MgNi₄Pt₄ (No. 139)
functional: PBEsol
longitudinal speed of sound in a polycrystal: 4.706 km/s
transverse speed of sound in a polycrystal: 2.468 km/s
elastic Debye temperature: 349.1 K

ordered Ge₀.₂Si₀.₈ (No. 141), tin replacing germanium (Sn_{Ge}), 1 in 10
functional: SevenNet-l3i5 (machine-learned potential)
substitution energy: 0.73 eV

MgPd₂Zr (No. 123), neutral palladium-on-magnesium antisite defect (Pd_{Mg}), 32-atom cell
functional: r2SCAN-L
density of states within about 0.4 eV of the Fermi level: 0.712 states/eV per atom

Hg2ZnS3 (Cmc21), (100) surface, 18.1 Å film
functional: PBEsol
electron affinity: 4.90 eV

(100) SiTi₈ surface (No. 139), 17.2 Å film
functional: r²SCAN
work function: 3.64 eV

Fe₂Hf₃Ni (No. 123), neutral missing nickel atom (v_{Ni}), 24-atom cell
functional: r2SCAN-L
density of states within about 0.4 eV of the Fermi level: 0.704 states/eV per atom

(110) CoIn₂Sc₃ surface (No. 123), 6.7 Å film
functional: HSE06
remark: doubtful: it includes the strain energy of another functional's geometry
surface energy: 1.35 J/m2

(100) GeV₅ surface (No. 65), 8.2 Å film
functional: PBEsol
work function: 4.88 eV

(100) AlGa₃La surface (No. 107), 9.0 Å film
functional: LDA
work function: 3.99 eV

CaN₂Ti (No. 59)
functional: PET-OMAD-S (machine-learned potential)
volume: 13.1 Å³/atom
observed: volume 13.41 Å³/atom (293 K, diffraction)

Bi₅Sb₇ (No. 8), neutral antimony-on-bismuth antisite defect (Sb_{Bi}) (site 1 of 3), 36-atom cell
functional: HSE06
computed gap between filled and empty levels: 0.046 eV

AgIr₂Mg₃, slab cut parallel to the (110) plane, about 11 Å thick (on the ordered crystal's own axes), with Cu for the outermost Ag
functional: BEEF-vdW
work function: 4.47 eV